| formula | symmetry | system | experimental value | method | remark | bulk modulus B [GPa] |
|---|---|---|---|---|---|---|
| rock-salt magnesium sulfide | - | - | bulk modulus = 78.9 GPa | MACE-MPA-0 (machine-learned potential) | - | 75 |
| Ga6Al2NAs7 | P3m1 | - | - | GFN1-xTB (tight binding) | - | 62 |
| MgCu4O5 | P63mc | - | - | SevenNet-l3i5 (machine-learned potential) | doubtful: it relaxed to a cell whose proportions differ from the given one's by over 8% | 115 |
| LiNbBr3 | P63/mmc | - | - | SevenNet-l3i5 (machine-learned potential) | doubtful: it relaxed to a cell whose proportions differ from the given one's by over 8% | 20 |
| Pt3PdGeSi3 | Pm | - | - | PET-OMAD-S (machine-learned potential) | - | 173 |
| Pb3Si5 | Amm2 | - | - | LDA | - | 61 |
| Ag2Cu3NiSn2 | Pm | - | - | PET-OMat-S (machine-learned potential) | - | 98 |
| CsCl-type MnV | - | - | - | CHGNet 0.3.0 (machine-learned potential) | - | 193 |
| gallium nitride | - | on the lattice of AlN | unstrained GaN (hexagonal, P63mc): bulk modulus = 188 GPa | PBE | - | 260 |
| Hf2ZrV | Imm2 | - | - | PET-OMat-S (machine-learned potential) | - | 97 |
| W3Ag | P2/m | - | - | EAM (force field) | - | 249 |
| TaW | Cmmm | - | - | EAM (force field) | - | 248 |
| rock-salt mercury telluride | - | - | HgTe (4-coordinated): bulk modulus = 42.3 GPa | PBE | - | 47 |
| pyrite titanium dioxide | - | - | TiO2 (phase not stated): bulk modulus = 214 GPa | PBEsol | - | 262 |
| vacancy-ordered double perovskite rubidium hexabromostannate | Fm-3m | - | bulk modulus = 13.3 GPa (Brillouin scattering / ultrasonics) | PBE | - | 9 |
| MgSb2TiS6 | R3 | - | - | PET-OMat-S (machine-learned potential) | - | 39 |
| W2ReO9 | P4/mmm | - | - | PET-OMat-S (machine-learned potential) | - | 223 |
| GeSb2S4 | R3m | - | - | rVV10 | - | 40 |
| ruthenium | - | - | bulk modulus = 320.8 GPa (300 K) | optB86b-vdW | - | 335 |
| Ge2ScInS5 | P3m1 | - | - | r²SCAN+rVV10 | - | 32 |
| NaNbO3 | R3c | - | NaNbO3 (Pbcm): bulk modulus = 157.5 GPa (298 K) | MACE-MPA-0 (machine-learned potential) | - | 97 |
| rutile-type silica | - | - | bulk modulus = 309.9 GPa (rutile-type (stishovite), 300 K, X-ray diffraction in diamond anvil cell) | r2SCAN | - | 309 |
| chalcopyrite MgSnAs2 | - | - | - | r2SCAN | - | 54 |
| Sn2SbI | P-6m2 | - | - | r2SCAN | doubtful: differences from other cells or methods may come from unequal k-meshes, smearings or other settings | 33 |